First-principles data

1. Al₆AsP₂Sb₃ (Pmm2, #25): PET-OMat-S (machine-learned potential) GH 34.40 GPa, isotropic Young's modulus in the Voigt–Reuss–Hill (VRH) scheme 86.58 GPa, largest normal-mode wavenumber at the simulation cell's Brillouin-zone center 404.6 cm-1, mixing enthalpy with respect to Pmm2 Al₂AsSb and Pmm2 Al₂PSb 0.813 meV per atom, polycrystalline Poisson's ratio ν (Hill average) 0.258, empirical Vickers hardness estimate 5.194 GPa
2. WTaS₄ (P6̄m2, #187), neutral vacant W site, 24 atoms per supercell: LDA density of states N(E) averaged over approximately EF ± 0.4 eV 0.649 states/eV per atom
3. Zn5S4Te (I-4m2), (100) surface, 5.8 Å film: LDA calculated minimum direct band gap 1.345 eV
4. zinc-blende CuBr: PET-MAD-S 1.6 (machine-learned potential) compression modulus 53 GPa; vs observed: bulk modulus = 36.6 GPa (powder, high-pressure neutron diffraction)
5. (0001) hexagonal close-packed Ni surface, 12.1 Å slab: r²SCAN (remark: doubtful: it includes the strain energy of another functional's geometry) E_surf 1.99 J/m^2; vs observed: Ni (Fm-3m): mean surface energy = 1.94 J/m² (at melting point, in vacuum, zero creep)
6. PtZnO₂ (P4/nmm, #129), nanosheet, 2 ML: HSE06@PBE calculated electronic band gap 2.19 eV
7. BC₂N (P222₁, #17), neutral native N interstitial, referenced to the elemental phases, 64 atoms per supercell, biaxial ε∥ = -0.8% in (010): PBEsol ΔEf 7.60 eV
8. NaAgSc₂Te₂Se₂ (P4/mmm, #123), Mg dopant on an Ag site, site fraction 1/4: LDA (remark: doubtful: it includes the strain energy of another functional's geometry) substitution energy -1.66 eV